DFT results

Compound & Symmetry & Case & Functional & Remark & Valence band maximum below the vacuum level [eV] & experiment \\
\hline
ordered W$_{0.5}$Mo$_{0.5}$S$_2$ & - & neutral S on the Mo site in a sheet, 24-atom simulation cell & HSE06 & - & 5.55 & - \\
Ca$_2$RaAs$_2$(11$\bar{2}$0) & P$\bar{3}$m1, no. 164 & film thickness 9.7 Å & MS0 & - & 3.62 & - \\
In3GaTe2Se2 & Pm & sheet, 2 layers & r2SCAN+D3(BJ) & doubtful & 5.59 & - \\
AgCs$_3$F$_4$(1 0 0) & Immm, no. 71 & film thickness 4.0 Å & PBEsol & - & 3.04 & - \\
CuNaF$_3$(0 0 1) & Pnma, no. 62 & film thickness 8.1 Å & HSE06 & - & 8.01 & - \\
SnCu$_2$Te$_3$(0 1 0) & Imm2, no. 44 & film thickness 19.3 Å & HSE06 & - & 4.77 & - \\
LaK$_3$F$_6$(0 1 0) & C2/m, no. 12 & film thickness 13.3 Å & N12 & - & 7.31 & - \\
SnCl2 & C2/m & sheet, 1 layer & TASK & doubtful: the cells may differ in a second way, such as a distortion that only some of them made, so their differences needn't come from the stated change & 6.56 & SnCl2 (Pnma): ionisation energy = 6.6 eV (film, UPS) \\
ordered Mg$_{0.5}$Cd$_{0.5}$Te(11$\bar{2}$0) & R3m, no. 160 & film thickness 6.9 Å & r2SCAN & - & 5.70 & - \\
ZnO(11$\bar{2}$0) & R3m, no. 160 & film thickness 8.1 Å & HSE06 & - & 6.85 & ZnO (P63mc): ionisation energy = 7.47 eV (valence band maximum relative to vacuum) \\
CsKC2 & Pnma & (010) surface, 11.7 Å film & r2SCAN & - & 3.56 & - \\
Y4N2Te3 & C2/m & (010) surface, 8.1 Å film & AM05 & - & 3.95 & - \\
SnCdS$_2$(10$\bar{1}$0) & P6$_3$mc, no. 186 & film thickness 14.1 Å & PBEsol & doubtful: the cells may differ in a second way, such as a distortion that only some of them made, so their differences needn't come from the stated change & 4.91 & - \\
BNbO$_4$(1 1 0) & F$\bar{4}$3m, no. 216 & film thickness 5.4 Å & HSE06 & - & 6.09 & - \\
SnPbPo$_2$(11$\bar{2}$0) & R$\bar{3}$m, no. 166 & film thickness 4.6 Å & r2SCAN & - & 4.45 & - \\
ordered Cd$_{0.6}$Zn$_{0.4}$Se$_{0.2}$Te$_{0.8}$(11$\bar{2}$0) & R3m, no. 160 & film thickness 6.6 Å & r2SCAN & - & 5.56 & - \\
wolframite WNiO$_4$(1 1 0) & - & film thickness 7.1 Å & PBEsol & not the ground state & 7.06 & - \\
Tl$_5$LaS$_4$(1 0 0) & C2/m, no. 12 & film thickness 16.6 Å & r2SCAN & - & 4.94 & - \\
ScRbTe$_2$(11$\bar{2}$0) & R$\bar{3}$m, no. 166 & film thickness 6.4 Å & PBEsol & - & 4.05 & - \\
InYSe$_3$(0 1 0) & P2$_1$/m, no. 11 & film thickness 6.2 Å & HSE06 & - & 5.65 & - \\
YNaSSe(11$\bar{2}$0) & R3m, no. 160 & film thickness 4.0 Å & HISS & - & 6.49 & - \\
Sr2MnO3F & P4/nmm & (100) surface, 3.8 Å film & PBEsol & not the ground state & 3.45 & - \\
Si5CGe4 & Cm & (010) surface, 7.5 Å film & r2SCAN & - & 4.58 & - \\
BiAgSr(1 1 0) & F$\bar{4}$3m, no. 216 & film thickness 5.0 Å & HSE06 & - & 3.55 & - \\